First-principles data

Within WC, Ga2AlN3 [P3m1] is found to have a computed max. energy gap near E<sub>F</sub> of 2.435 eV and a computed occupied-unoccupied gap of 2.435 eV. Experimentally, Ga2AlN3 (alloy, P63mc) has a band gap of 4.09 eV (film, photoluminescence peak).
Within DFT (r2SCAN), neutral antisite Ga on the In sublattice (site 4 of 4) in AlGaIn₄N₆ [P3m1] (calculated in a cell of 36 atoms) is found to have a computed max. energy gap near E<sub>F</sub> of 0.757 eV and a computed occupied-unoccupied gap of 0.757 eV.
AlGaSb<sub>2</sub> [#160] was studied in PBE0, where its computed max. energy gap near E<sub>F</sub> equals 1.753 eV and its computed occupied-unoccupied gap equals 1.753 eV.
A neutral oxygen monovacancy (v<sub>O</sub>) (site 5 of 8) in VTaAl<sub>2</sub>O<sub>8</sub> [#8] (36 atoms/cell) was studied in DFT (PBEsol), where its computed max. energy gap near E<sub>F</sub> equals 2.167 eV and its computed occupied-unoccupied gap equals 0.054 eV.
Within HSE06@PBE, a phosphorus dopant on an oxygen site (P<sub>O</sub>) (site 1 of 2) in SnSiO<sub>4</sub> [#20] (1-in-16 replacement) is found to have a computed max. energy gap near E<sub>F</sub> of 2.504 eV, a computed occupied-unoccupied gap of 2.504 eV, a net spin magnetic moment per cell of 1 μB and a largest on-site spin moment of 0.324 μB.
Within HSEsol, AlGa<sub>2</sub>InO<sub>6</sub> [#146] is found to have a computed max. energy gap near E<sub>F</sub> of 4.623 eV and a computed occupied-unoccupied gap of 4.623 eV.
A neutral gallium monovacancy (V<sub>Ga</sub>) (site 1 of 2) in gamma-gallium selenide (+2% biaxial strain in the (0001) plane, 64-atom supercell) was studied in DFT (LDA), where its computed max. energy gap near E<sub>F</sub> equals 0.426 eV and its computed occupied-unoccupied gap equals 0.000 eV. As measured, undoped GaSe (R3m) has a band gap of 2.1 eV (Photoluminescence).
HgCd<sub>3</sub>Te<sub>4</sub> [#215] was studied in PBE+D3(BJ), where its computed max. energy gap near E<sub>F</sub> equals 0.326 eV and its computed occupied-unoccupied gap equals 0.326 eV. In the lab, Cd0.75Hg0.25Te (alloy, F-43m) shows an optical gap of 1.15 eV (film, electrodeposited as x = 0.72, annealed at 300 C with Hg loss, optical absorption).
ZnCdSSe [#160] was studied in DFT (PBE), where its computed max. energy gap near E<sub>F</sub> equals 1.404 eV and its computed occupied-unoccupied gap equals 1.404 eV. Experimentally, Cd0.5Zn0.5S0.5Se0.5 (wurtzite, P63mc) has a band gap of 2.43 eV (film, 300 K, optical transmission).
Within hybrid DFT (HSE06), an atomically thin sheet of HAlO<sub>2</sub> is found to have a computed max. energy gap near E<sub>F</sub> of 5.739 eV and a computed occupied-unoccupied gap of 5.739 eV.
A neutral germanium-on-silicon antisite (Ge<sub>Si</sub>) in SnGe<sub>3</sub>Si<sub>2</sub>N<sub>8</sub> [#5] (28 atoms/cell) was studied in DFT (PBE), where its computed max. energy gap near E<sub>F</sub> equals 1.945 eV and its computed occupied-unoccupied gap equals 1.945 eV.
A fluorine dopant on an oxygen site (F<sub>O</sub>) (2-fold site) in Zr<sub>2</sub>PbBaO<sub>6</sub> [#25] (doped with 8.33% fluorine) was studied in DFT (PBE), where its computed max. energy gap near E<sub>F</sub> equals 2.572 eV and its computed occupied-unoccupied gap equals 0.000 eV.
A carbon dopant on a nitrogen site (C<sub>N</sub>) (site 4 of 4) in InB<sub>5</sub>N<sub>6</sub> [#8] (doped with 5.56% carbon) was studied in LAK (remark: doubtful), where its computed max. energy gap near E<sub>F</sub> equals 1.188 eV.
A neutral oxygen monovacancy (V<sub>O</sub>) (2-fold site) in Rb<sub>3</sub>As<sub>5</sub>O<sub>9</sub> [#157] (34 atoms/cell) was studied in DFT (PBEsol), where its computed max. energy gap near E<sub>F</sub> equals 1.456 eV and its computed occupied-unoccupied gap equals 1.203 eV.
A barium dopant on a strontium site (Ba<sub>Sr</sub>) (10-fold site) in Sr<sub>4</sub>As<sub>2</sub>O [#139] (1-in-20 replacement) was studied in hybrid DFT (HSE06), where its computed max. energy gap near E<sub>F</sub> equals 1.800 eV and its computed occupied-unoccupied gap equals 1.800 eV.
Within DFT (PBE), a nitrogen dopant on an oxygen site (N<sub>O</sub>) (site 6 of 8) in TiZrHf<sub>2</sub>O<sub>8</sub> [#25] (doped with 6.25% nitrogen) is found to have a computed max. energy gap near E<sub>F</sub> of 0.750 eV and a computed occupied-unoccupied gap of 0.353 eV.
SnGe<sub>2</sub>SeTe<sub>2</sub> [#156] was studied in hybrid DFT (HSE06), where its computed max. energy gap near E<sub>F</sub> equals 0.789 eV and its computed occupied-unoccupied gap equals 0.789 eV.
Within vdW-DF-cx, a phosphorus dopant on a tellurium site (P<sub>Te</sub>) (site 2 of 3) in Ga<sub>4</sub>Te<sub>3</sub>Se [#156] (1-in-12 replacement) is found to have a computed max. energy gap near E<sub>F</sub> of 0.425 eV and a computed occupied-unoccupied gap of 0.000 eV.
Within HSE06@PBE, 2H-AuAlO2 [P63/mmc] is found to have a computed max. energy gap near E<sub>F</sub> of 1.672 eV and a computed occupied-unoccupied gap of 1.672 eV.
Within HSE06@PBE, a neutral nitrogen-on-gallium antisite (N<sub>Ga</sub>) in GaInN<sub>2</sub> [#115] (32 atoms/cell) is found to have a computed max. energy gap near E<sub>F</sub> of 1.248 eV and a computed occupied-unoccupied gap of 1.248 eV. In the lab, In0.5Ga0.5N (alloy, wurtzite, P63mc) shows a band gap of 1.75 eV (film, 295 K, optical absorption).
Within PW91, BaZrP2O8 [P-3m1] is found to have a computed max. energy gap near E<sub>F</sub> of 4.026 eV and a computed occupied-unoccupied gap of 4.026 eV.
Within HSE03, a neutral Tl-on-As antisite in Tl3AsSe2S [Cm] (28-atom cell) is found to have a computed max. energy gap near E<sub>F</sub> of 0.872 eV and a computed occupied-unoccupied gap of 0.872 eV.
A neutral In vacancy in InGaZnO4 [R3m] (28-atom cell) was studied in DFT (PBE), where its computed max. energy gap near E<sub>F</sub> equals 1.557 eV and its computed occupied-unoccupied gap equals 0.000 eV. Experimentally, undoped InGaZnO4 (phase not stated) has a band gap of 3.4 eV.
Within r²SCANh, a neutral missing Al atom in AlBi₂ScO₆ [R3] (calculated in a cell of 40 atoms) is found to have a computed max. energy gap near E<sub>F</sub> of 2.491 eV, a computed occupied-unoccupied gap of 0.000 eV and a largest on-site spin moment of 0.057 μB.
A neutral magnesium monovacancy (V<sub>Mg</sub>) in Cd<sub>2</sub>MgSeTe<sub>2</sub> [#156] (24 atoms/cell) was studied in DFT (PBE), where its computed max. energy gap near E<sub>F</sub> equals 1.099 eV and its computed occupied-unoccupied gap equals 0.000 eV.
A neutral magnesium-on-zinc antisite (Mg<sub>Zn</sub>) in ZnMgO<sub>2</sub> [#166] (28-atom supercell under +2.4% (0001) biaxial strain ({111} of the parent cubic lattice)) was studied in DFT (LDA), where its computed max. energy gap near E<sub>F</sub> equals 2.558 eV and its computed occupied-unoccupied gap equals 2.558 eV. As measured, Mg0.5Zn0.5O (alloy) has a band gap of 4.5 eV (film).
A neutral Ga vacancy (site 1 of 5) in Ga5P3As2 [Cm] (30-atom cell) was studied in PBEsol+D3(BJ) (remark: doubtful: the moment doesn't fit the electron count, so bands are partly filled on this k-mesh), where its computed max. energy gap near E<sub>F</sub> equals 0.419 eV and its computed occupied-unoccupied gap equals 0.000 eV. When undoped GaAs0.4P0.6 (alloy, F-43m) is measured, the band gap is 2.1 eV (300 K).
Within PBE+D3(BJ), the neutral hydrogen interstitial (H<sub>i</sub>) in zinc-blende cadmium sulfide (32 atoms/cell) is found to have a computed max. energy gap near E<sub>F</sub> of 1.134 eV and a computed occupied-unoccupied gap of 0.000 eV. In experiments on undoped CdS (zincblende, F-43m), the band gap is 2.53 eV (300 K, direct).
A germanium dopant on a phosphorus site (Ge<sub>P</sub>) in zinc-blende gallium phosphide (doped with 12.5% germanium) was studied in DFT (PBEsol), where its computed max. energy gap near E<sub>F</sub> equals 0.917 eV and its computed occupied-unoccupied gap equals 0.000 eV. In experiments on undoped GaP (F-43m), the band gap is 2.26 eV (approximate).
An atomically thin sheet of Sb<sub>2</sub>SeTe<sub>2</sub> (biaxial strain ε<sub>∥</sub> = +0.75%) was studied in revPBE, where its computed max. energy gap near E<sub>F</sub> equals 0.821 eV and its computed occupied-unoccupied gap equals 0.821 eV.
BaLi<sub>4</sub>Se<sub>2</sub>I<sub>2</sub> [#123] was studied in HSE06@PBE, where its computed max. energy gap near E<sub>F</sub> equals 2.378 eV and its computed occupied-unoccupied gap equals 2.378 eV.
Within PBE+D3(BJ), a neutral magnesium monovacancy (V<sub>Mg</sub>) in rock-salt magnesium oxide (32 atoms/cell) is found to have a computed max. energy gap near E<sub>F</sub> of 4.708 eV and a computed occupied-unoccupied gap of 0.000 eV. Experimentally, undoped MgO (rock salt, Fm-3m) has a band gap of 7.7 eV.